r2SCAN run on TiCr3N4 (space group #221) (remark: not the ground state) finished: net magnetization = 1.1 Bohr magnetons per atom
PBE run on RuRhCo2 (space group #156), -1.5% isotropic strain within the (0001) plane finished: net magnetization = 0.8 Bohr magnetons per atom
PBEsol run on Cs4MnAs2Cl12 (space group R-3m) finished: net magnetization = 0.3 Bohr magnetons per atom
LDA+U run on Ba2FeTaO6 (space group P4/mmm), +1.5% shear strain between [001] and [110] finished: net magnetization = 0.5 Bohr magnetons per atom
PBE run on Ca2TiCrO6 (space group #123), at a pressure of 12 GPa finished: net magnetization = 0.2 Bohr magnetons per atom
PBE+U run on Cs2Mn2ZnO4 (space group #15) finished: net magnetization = 0.0 Bohr magnetons per atom
PBEsol run on Co3Cu2 (space group #12), -0.8% isotropic strain within the (100) plane finished: net magnetization = 1.0 Bohr magnetons per atom
PBE+U run on ferrous chromate (FeCrO4), atomically thin sheet, in-plane uniaxial ε = +1.5%, ⊥ shortest lattice translation finished: net magnetization = 1.0 Bohr magnetons per atom
PBEsol0 run on Li2MnF6 (space group P42/mnm) finished: net magnetization = 0.3 Bohr magnetons per atom
PBEsol+U run on Pb3VMnO8 (space group #160) finished: net magnetization = 0.2 Bohr magnetons per atom
revPBE run on VSSe, atomically thin sheet finished: net magnetization = 0.3 Bohr magnetons per atom
PBE run on VAlO3 (space group #161), FM state finished: net magnetization = 0.4 Bohr magnetons per atom
PBE run on CoNi2Cu (space group #187), lattice parameters set to CoAg2Cu values finished: net magnetization = 0.8 Bohr magnetons per atom
PBE run on MnFe3B4 (space group #6) finished: net magnetization = 0.7 Bohr magnetons per atom
PBE run on goethite (HFeO2) (space group #62), +1% isotropic strain within the (010) plane finished: net magnetization = 0.0 Bohr magnetons per atom
PBEsol run on MnAl (space group Pm-3m) finished: net magnetization = 0.9 Bohr magnetons per atom
PBE run on NbFe6Ge6 (space group #191) finished: net magnetization = 0.9 Bohr magnetons per atom
r2SCAN run on Na3Ni3MnO8 (space group R-3m) finished: net magnetization = 0.4 Bohr magnetons per atom
optB86b-vdW run on MnFePt6 (space group #123) finished: net magnetization = 1.1 Bohr magnetons per atom
PW91 run on vanadium(IV) oxide (VO2) (space group #136), lattice parameters set to NbO2 values finished: net magnetization = 0.3 Bohr magnetons per atom
PBEsol run on HfNbTi2O8 (space group #35) finished: net magnetization = 0.1 Bohr magnetons per atom
rSCAN run on Ba2MnMoO6 (space group #225) finished: net magnetization = 0.4 Bohr magnetons per atom
PBEsol run on Fe2RhCo (space group #123), +1.12% shear deformation between [100] and [001] finished: net magnetization = 2.1 Bohr magnetons per atom
optB88-vdW run on PdNi (space group #166) finished: net magnetization = 0.5 Bohr magnetons per atom
PBEsol run on MnWAl2 (space group P4/mmm), on the lattice of MnFeAl2 finished: net magnetization = 0.6 Bohr magnetons per atom
vdW-DF-C09 run on MnB2VO6 (space group #148), +1.12% shear deformation between [11-20] and [1-100] finished: net magnetization = 0.6 Bohr magnetons per atom
PBEsol run on L10 FeNi (space group #123) finished: net magnetization = 1.6 Bohr magnetons per atom [experiment: Fe0.5Ni0.5 (alloy, Fm-3m): saturation moment per atom = 1.65 μB (magnetisation)]
PBEsol run on hexagonal BaVSe3 (space group #194), +2% isotropic strain within the (0001) plane (remark: doubtful: the k-mesh, or the interpolation on it, may be too coarse) finished: net magnetization = 0.2 Bohr magnetons per atom
PBEsol run on AlCoNi (space group P3m1), on the lattice of FeCoNi finished: net magnetization = 0.5 Bohr magnetons per atom
optB88-vdW run on CrTiCN (space group #160), -3% isotropic strain within the (0001) plane (remark: doubtful) finished: net magnetization = 0.2 Bohr magnetons per atom
WC run on MnCoNi2B2 (space group #42) finished: net magnetization = 0.5 Bohr magnetons per atom
PBEsol run on ordered Hf0.5Zr0.5Mn2 (space group #186), FM state (remark: doubtful) finished: net magnetization = 0.3 Bohr magnetons per atom